Computed values

r²SCAN run on ScAuO2 (R-3m) finished: directionally averaged hole effective mass (harmonic mean) = 0.414 m_e, Voigt–Reuss–Hill shear modulus = 43.70 GPa, Young's modulus E in the Hill approximation = 119.5 GPa, C11 = 214.2 GPa, C12 = 75.37 GPa
GGA-PBEsol run on Pd2Si (P4/nmm) finished: volume = 14.3 Å³/atom [measured: Pd2Si (P-62m): volume 13.94 Å³/atom (diffraction)]